## hcp Tc in P63/mmc
r²SCAN+rVV10 results
volume: 14.1 Å³/atom
lab value: volume = 14.30 Å³/atom (diffraction)